First-principles data

- NaK3ZrSe4 in P-43m: LDA+SOC m_e* 0.86 m_0
- Ba2ZrPbO6 in Fm-3m: r²SCAN+rVV10 m_e* 0.38 m_0
- GaFe₂ in I4/mcm: SevenNet-l3i5 (machine-learned potential) ΔH_f 0.10 eV per atom
- RbLiCdO2 in C2/m, +3% biaxial strain in the (001) plane, other dimensions held: HSE06 calculated min. direct gap 2.552 eV
- AgCu₅ in F4̄3m: HSE06 average DOS within approximately ±0.2 eV of the Fermi level 0.248 states/eV per atom
- GeSn₂Se₂Te in P3m1: optB86b-vdW (remark: doubtful: it includes the strain energy of another functional's geometry) ΔH_f -0.35 eV per atom
- Al₃CuAs₂Se₂ in P4̄m2: TASK (remark: doubtful) m_e* 0.42 m_0
- BiTl₂AsTe₄ in P2/m: PET-OMat-S (machine-learned potential) compression modulus 28 GPa
- Sr₄N₂HCl in R3̄m: r²SCAN lowest ω_opt(Γ) (< 0 if imaginary) 44.10 1/cm, average ε_∞ 4.631, directionally averaged long-wavelength refractive index 2.152, optical anisotropy Δn (n_e − n_o) -0.081
- B₂NP in P4̄m2, +3% biaxial (110) strain at constant perpendicular cell length: PET-OMat-S (machine-learned potential) E(ε) − E(0) 25.89 meV atom⁻¹, average in-plane stress (tensile positive) 15.14 GPa
- GaCu₃Zr₂ in R3̄m: r²SCAN D_calc 7.872 g/cm^3, average nearest-neighbor distance ⟨d_NN⟩ 2.689 Å, cell parameter a 5.101 Å, cell parameter along the c axis 12.43 Å, mean distance d_avg of the 16 nearest atoms from the Zr site 3.019 Å
- Ni₂ZrB₂ in I4/mmm: r²SCAN volume per atom 10.3 Å³/atom
- W3MoS4O4 in Pm, -3% uniaxial strain along [100], other dimensions held: r²SCAN+D3(BJ) average nearest-neighbor distance ⟨d_NN⟩ 2.124 Å, min. W–1NN distance 1.973 Å, longest center-to-vertex distance in the W coordination polyhedron 2.060 Å
- D1a Ni₄W, -2% axial strain in the [100] direction: PBEsol volume per atom 11.2 Å³/atom; vs experiment: unstrained Ni4W (I4/m): volume = 11.67 Å³/atom (diffraction)
- Zr₂CaTeO₈ in Cmmm, (001) plane strained biaxially by -1.5%: r²SCAN E(ε) − E(0) 5.926 meV atom⁻¹, average in-plane stress (tensile positive) -5.011 GPa
- WCaBa₂O₆ in C2/m, -2% axial strain in the [001] direction: HSE06 calculated E_g 4.34 eV; vs experiment: unstrained WCaBa2O6 (I4/m): optical gap = 3.6 eV (at room temperature, from the onset of optical absorption)
- La2GdPb9 in P-3m1: HISS total magnetic moment per atom 0.61 μB/atom
- 1T-VS2 in P-3m1: optB86b-vdW average DOS within approximately ±0.2 eV of the Fermi level 0.620 states/eV per atom, average Fermi velocity 2.905 10⁵ m/s, spin polarisation in the vicinity of the Fermi level 6.28 %, maximum spin magnetic moment on a single atom 0.555 Bohr magnetons
- InCaI₃ in Cmcm: MACE-MPA-0 (machine-learned potential) volume per atom 41.3 Å³/atom
- MgCuAl in Imma, at 10 GPa: HSE06 volume per atom 14.4 Å³/atom
- AuCs₂I in R3̄m: HSE06 calculated E_g 3.53 eV
- KHClI in Pm, under an applied pressure of 2 GPa: PBEsol ε(0) 10.4
- Hf2N2Se in Immm: PBEsol direction-averaged hole mass m_h (harmonic mean) 0.279 m_0, arithmetic mean of the Voigt and Reuss shear moduli 63.26 GPa, E_Hill 164.5 GPa, total-energy difference E − E_P63/mmc 68.05 meV atom⁻¹, VRH Poisson's ratio 0.300
- CuAuRb₂Se₂ in C2/m, -2% axial strain in the [001] direction: r²SCAN+D3(BJ)-ATM+SOC calculated min. direct gap 1.573 eV